Q: What does transition-state theory on r²SCAN+rVV10 give for the reaction O-H* + Hf(MeCp)2Me(OMe) → O-Hf(MeCp)2(OMe)* + CH4 (Hf(MeCp)2Me(OMe) = methoxo(methyl)bis(methylcyclopentadienyl)hafnium) at a full inhibitor layer of aniline (bound by aniline + OH* → C6H6N* + H2O; 4.2 per nm²), less one molecule per cell, on a-HfO2 slab with 6.7 surface OH per nm² (1.19 nm² cell, gas at 10 Pa) (remark: not checked against measurements; a surface atom is drawn up, over an unknown barrier; an unconfirmed saddle; one patch of a glass that a learned potential made; with estimated vibrations)?
A: The log10 of the prefactor of the reaction from the adsorbed state in s⁻¹ (250 °C) is 10.1 and the log10 of the rate constant of the reaction from the adsorbed state in s⁻¹ (250 °C) is -12.9.

Task: estimate the r2SCAN result for Sn3Sr5 (I4/mcm) (remark: the structure isn't fully relaxed).
Answer: lattice constant a 8.607 Å and lattice constant c 16.436 Å
Experimentally, it has a = 8.54, c = 16.06 Å (diffraction).

Task: estimate the r²SCAN+rVV10 result for the reaction Ge-O + HF → Ge-F + H-O of one molecule with one Ge-O bond in GeO2 with an amorphous structure (at one 1.75 Å bond picked as typical, with the attacked Ge bonded to 4 O, and the leaving O to 2 Ge at an angle of 132° to the bond, in the product) (remark: a learned potential made the glass; the attacked bond doesn't fully break).
Answer: Bader charge of the attacked Ge 2.56 e, Bader charge of the leaving O -1.30 e, Bader charge of the molecule's F -0.76 e and Bader charge of the transferred H 0.69 e

Task: estimate the HSE06 result for N on a lattice site in diamond cubic Si (Fd-3m) (charge 0, spin 1/2, about C3v symmetry, nucleus: Si with 4 Si at 2.35 to 2.36 Å, 5.83 Å from the atom with the most spin, mean of 3 alike) (remark: the isotropic part lacks core polarization).
Answer: principal ²⁹Si hyperfine value (smallest in size) -15.5 MHz, principal ²⁹Si hyperfine value (middle in size) -16.0 MHz and principal ²⁹Si hyperfine value (largest in size) -21.7 MHz

Q: What does LAK on r²SCAN geometries give for an O atom (bonded to 3 In and 1 Ga at 2.09 to 2.32 Å) in a-InGaO (In:Ga = 2:1) (defect-free, quenched sample 2) (remark: such values missed their lab check; a learned potential made the glass)?
A: The quadrupole coupling C_Q of ¹⁷O is 1.21 MHz.

Q: What does LDA on rescaled PBEsol geometries give for the step edge parallel to [011] between (100) terraces of Ir (Fm-3m) (unreconstructed, one layer high) (remark: the same calculation in r2SCAN+rVV10 missed its lab check; not converged with the slab's thickness or the k-mesh)?
A: The step formation energy per length (extrapolated to an isolated step from terraces 4.1 to 14.9 Å wide) is 78.3 meV/Å.

Task: estimate the LDA result for GaN in the NaCl (B1) structure containing 25% magnesium and 25% hafnium on the metal sites (stress-free, one quasi-random Ga24Mg12Hf12N48 cell) (remark: not checked against measurements).
Answer: lattice constant a 4.313 Å

Task: estimate the PBE0-D3(BJ)//ωB97X-D3(BJ) result for the gas-phase dissociative ionization e⁻ + InMeEt → InEt⁺ + CH3 + 2 e⁻ (remark: not checked against measurements).
Answer: thermochemical threshold energy at 0 K 8.00 eV

Q: What does ωB97M-V//ωB97X-D3(BJ) give for gaseous RuO2F (name: fluorodioxoruthenium)?
A: The Ru 4d share of the extra electron's orbital in the relaxed anion is 72 %, the O 2p share of the extra electron's orbital in the relaxed anion is 17 %, the F 2p share of the extra electron's orbital in the relaxed anion is 9 % and the root-mean-square radius of the extra electron's orbital in the relaxed anion is 1.3 Å.

Task: estimate the rev-vdW-DF2 result for the reaction Cu(dmap)* + H* → Cu* + Hdmap* on Al-terminated θ-CuAl2(001) (Hdmap: 1-dimethylamino-2-propanol, dmap: 1-dimethylamino-2-propoxide) (remark: the saddle is only one stage's, and another may be higher; DFT didn't follow the whole path).
Answer: Cu-N distance in the transition state (breaking bond) 2.06 Å, O-H distance in the transition state (forming bond) 1.32 Å, magnitude of the transition state's imaginary frequency (rigid slab) 1214 cm-1, net Bader charge on the adsorbate in the transition state -0.99 e and zero-point correction to the forward barrier -0.08 eV

Task: estimate the r2SCAN result for an In atom (bonded to 5 O and 1 H; to 6 O without the defect; 1.84 Å from the defect) at interstitial H (charge -1; as H on metal; nearest metals Zn at 1.7 Å, In at 1.8 Å, In at 2.7 Å, Zn at 3.3 Å and In at 3.4 Å) in non-crystalline In–Ga–Zn oxide with [In]:[Ga]:[Zn] = 1:3:6 (remark: such values missed their lab check, which had only other elements; a learned potential made the glass; usually not the lowest form at this charge; the sign means little, as η is near 1).
Answer: quadrupole coupling C_Q of ¹¹⁵In 264 MHz and field-gradient asymmetry η 0.94

Task: estimate the PW6B95-D3(BJ)//ωB97X-D3(BJ) result for the gas-phase ligand exchange NiCp2 + AlCl3 → NiCpCl + AlCpCl2 (remark: not checked against measurements).
Answer: reaction enthalpy at 298 K 52.6 kJ/mol

Task: estimate the PBEsol result for wurtzite GaN with Li on 4.17% of the cation sites and Zr on 8.33% of the cation sites (stress-free, one quasi-random Ga42Zr4Li2N48 cell, uniform polarization reversal through the layered hexagonal structure) (remark: not checked against measurements).
Answer: switching barrier 342.4 meV per formula unit, energy of the reversed state relative to the start, with the dopants left in place -0.5 meV per formula unit and spontaneous polarization (half the charge switched along c) 128.6 μC/cm²

Task: estimate the HSE06 ΔSCF on r²SCAN+rVV10 geometries result for a surface F atom (bonded to Ga; level with the surface's top heavy atom; one of 4 alike) of fluorinated β-Ga2O3(010), with 2.9 terminal F and 8.7 bridging F per nm² (remark: its lab check passed, but had no case like this; the surface is metastable, as it has a lower form).
Answer: core-level F 1s binding energy (from the vacuum level, calibrated to one measured line) 690.61 eV

Task: estimate the r2SCAN result for Si DB with Si_2O backbonding near the Al2O3/Si(001) interface (0.6 Å into the Si from interface 1, the upper (001) face of Si against Al2O3, total charge 0, reaction: Si-H → bare Si + H in a nearby bond) (remark: one path at one site in one model; the same calculation in HSE06 missed its lab check).
Answer: reaction energy (final less initial state) 2.04 eV

Q: What does r2SCAN give for a complex of B incorporated on the Si sublattice and a missing Si atom in 4H-SiC (on the hexagonal site of Si and the hexagonal site of Si, net spin 1 μB at charge 0 and 0 μB at charge -1) (remark: the same atoms are lower as another defect; may be a broken-symmetry spin state; the spin is unsure; such values missed their lab check)?
A: The emission width at 0 K (electron capture at charge 0) is 0.39 eV.

Q: What does transition-state theory with Eckart tunneling on PW6B95-D3(BJ)//ωB97X-D3(BJ) give for the gas-phase reaction Zr(N(CH3)2)4 + Si(NH2)4 → Zr(NHSi(NH2)3)(N(CH3)2)3 + HN(CH3)2 (second reactant: a molecular model of an amino group; surface modeled: silicon nitride) (remark: not checked against measurements; another of the model's groups binds in the highest saddle, which may lie too low; overstated, as the saddle lies below the reactants)?
A: The log10 of the rate constant in cm³ molecule⁻¹ s⁻¹ (100 °C, high-pressure limit) is -14.2, the log10 of the rate constant in cm³ molecule⁻¹ s⁻¹ (200 °C, high-pressure limit) is -14.6, the log10 of the rate constant in cm³ molecule⁻¹ s⁻¹ (300 °C, high-pressure limit) is -14.8 and the log10 of the rate constant in cm³ molecule⁻¹ s⁻¹ (400 °C, high-pressure limit) is -15.0.

Q: What does B3LYP-D4/C-PCM with no outer waters give for [Co(H3SiO4)(H2O)5]+ (solvent: water) (octahedral, quartet, ligand bound by 1 O, protonated at O ×3; ligand, in any protonation state: silicate)?
A: The O-H bond length of the most positive H is 0.971 Å, the zero-point energy is 448.2 kJ/mol and the coordination number of Co is 6.

Q: What does HSE06 give for O vacancy in the vicinity of the a-InGaZn4O7/a-HfO2 interface (6.7 Å into the amorphous InGaZn4O7 from interface 1, total charge +1, reaction: H in the O vacancy → the vacancy + H on a nearby anion) (remark: one path at one site in one model; the products have a lower arrangement; not checked against measurements)?
A: The reverse barrier is 0.57 eV and the reaction energy (final less initial state) is 0.46 eV.

Task: estimate the r²SCAN-D4//ωB97X-D3(BJ) result for the gas-phase dissociative electron attachment e⁻ + ScCl2(OiPr) → ScCl2⁻ + OiPr (remark: not checked against measurements).
Answer: thermochemical threshold energy at 0 K 3.64 eV

Q: What does PBE0-D3(BJ)//ωB97X-D3(BJ) give for the gas-phase ion-pair formation e⁻ + ScCp → Sc⁺ + Cp⁻ + e⁻ (remark: not checked against measurements)?
A: The thermochemical threshold energy at 0 K is 8.38 eV.

Q: What does r2SCAN give for InCa2 (Pnma) (r2SCAN structure, axes b < a < c)?
A: The product ρλ of resistivity and mean free path (constant mean free path, along a) is 35.8 ×10⁻¹⁶ Ω m², the product ρλ of resistivity and mean free path (constant mean free path, along b) is 32.4 ×10⁻¹⁶ Ω m², the product ρλ of resistivity and mean free path (constant mean free path, along c) is 64.2 ×10⁻¹⁶ Ω m² and the product ρλ of resistivity and mean free path (constant mean free path, from the conductivity's mean over directions) is 40.3 ×10⁻¹⁶ Ω m².

Q: What does transition-state theory on r²SCAN+rVV10 give for Mo(CO)6 adsorbed on a full inhibitor layer of benzenethiol (bound by PhSH + NH2* → C6H5S* + NH3; 3.4 per nm²), less one molecule per cell, on non-crystalline Si3N4 with 4.3 surface NH2 and 4.3 surface NH per square nanometer (1.16 nm² cell, gas at 10 Pa) (remark: not checked against measurements; one patch of a glass that a learned potential made; the slab has a lower form; with estimated vibrations)?
A: The log10 of the equilibrium fractional coverage by the intact molecule, ignoring reactions (250 °C) is -8.6.

Q: What does r²SCAN+rVV10 give for the reaction PhPO3H2 → C6H6O3P* + H* (by O-H scission; PhPO3H2 = phenylphosphonic acid) on a-Al2O3 slab with 7.2 surface OH per nm² (1.11 nm² cell) (remark: this method missed its lab check on barriers; a lower path may exist; one patch of a glass that a learned potential made; other bonds change too; the slab has a lower form)?
A: The transition-state energy (relative to the separated reactants) is -1.71 eV.

Q: What does PBEsol ΔSCF on r²SCAN+rVV10 geometries give for a surface Mo atom (bonded to O and 10 Mo, and to Cl of the adsorbate; 1.1 Å below the adsorbate-free surface's top heavy atom; one of 2 alike) beside intact adsorbed TaCl5 on (110) surface of molybdenum with a 2×1 superstructure of oxygen in threefold hollows at half-monolayer coverage (coverage 0.89 per nm²) (remark: its lab check passed, but had no case like this; at best metastable, as a reacted form is lower)?
A: The core-level Mo 3d5/2 binding energy (from the Fermi level, calibrated to one measured line) is 228.09 eV and the core-level Mo 3d5/2 binding-energy shift (relative to the substrate's own line) is 0.19 eV.

Q: What does HSE06 give for interstitial O in A-type La2O3 (in its lowest form at each charge) (remark: not checked against measurements)?
A: The lowest principal value of the elastic dipole (positive if it expands the crystal) (charge -2, Fermi level at the valence band top) is 5.3 eV, the middle principal value of the elastic dipole (positive if it expands the crystal) (charge -2, Fermi level at the valence band top) is 12.1 eV and the highest principal value of the elastic dipole (positive if it expands the crystal) (charge -2, Fermi level at the valence band top) is 12.1 eV.

Q: What does RPBE-D3//r²SCAN+rVV10 give for InMe3 adsorbed on a free monolayer of h-BN (coverage 0.74 per nm², intact) (remark: not checked against measurements)?
A: The adsorption energy (negative if bound) is -0.48 eV.

Q: What does ωB97M-V/SMD//B3LYP-D4 give for the aqueous oxidation of the Ge-Si bond of Ge(GeH3)(SiH3)(OH)-SiH3 (a cluster model of SiGe) by HO2⁻ (3 further explicit waters, etchant at 1 mol/L, multistep oxidation) (remark: this method missed its lab check)?
A: The Gibbs energy of the reactant complex relative to the separated reactants (25 °C) is 11.8 kJ/mol, the Gibbs energy of the first transition state relative to the separated reactants (Si-O forms, 25 °C) is 25.4 kJ/mol, the Gibbs energy of the first intermediate relative to the separated reactants (with the bond whole, 25 °C) is 6.4 kJ/mol, the Gibbs energy of the second transition state relative to the separated reactants (Ge-Si breaks, 25 °C) is 27.0 kJ/mol, the Gibbs energy of the second intermediate relative to the separated reactants (with the bond broken and nothing in its place, 25 °C) is -13.7 kJ/mol and the Gibbs energy of the third transition state relative to the separated reactants (Ge-O forms and O-O breaks, 25 °C) is 31.5 kJ/mol.

Task: estimate the r²SCAN-D4//PBE0-D3(BJ) result for the gas-phase reaction AsMe2(iPr) → AsMe2 + iPr.
Answer: bond dissociation enthalpy at 298 K 223.8 kJ/mol

Q: What does PW6B95-D3(BJ)//ωB97X-D3(BJ) give for the gas-phase oxidative addition RhCp(CO) + CH4 → RhH(CH3)Cp(CO) (remark: the same calculation in ωB97M-V missed its lab check on activation energies)?
A: The transition-state enthalpy at 298 K (relative to the separated reactants, singlet path, step 2 of 2) is -18.7 kJ/mol.

Q: What does LAK + Landauer transport give for H at the Σ3(112)[1-10] symmetric tilt GB in fcc Cu (interstitial, 1.6 solute atoms per nm²) (remark: the same calculation in r2SCAN missed its lab check on pure metals' clean boundaries; may not be converged)?
A: The specific resistance added to the clean boundary's is 0.046 fΩ m², the specific resistance is 0.156 fΩ m², the mean electron reflection probability is 14.9 % and the Landauer conductance per area is 0.9578 ×10¹⁵ S/m².

Task: estimate the r2SCAN result for a Zn atom (neighbours O at 1.87, 1.94, 2.00 and 2.07 Å; nearest metal Zn at 3.02 Å; 2.45 Å from the defect) at interstitial H (charge +1; as a hydroxyl; nearest metals Zn at 2.3 Å, Zn at 2.4 Å, Zn at 2.5 Å, Zn at 2.7 Å and Zn at 3.0 Å) in amorphous Ga-Zn oxide (Ga:Zn = 1:5) (remark: such values missed their lab check; a learned potential made the glass).
Answer: quadrupole coupling C_Q of ⁶⁷Zn -21.4 MHz and field-gradient asymmetry η 0.82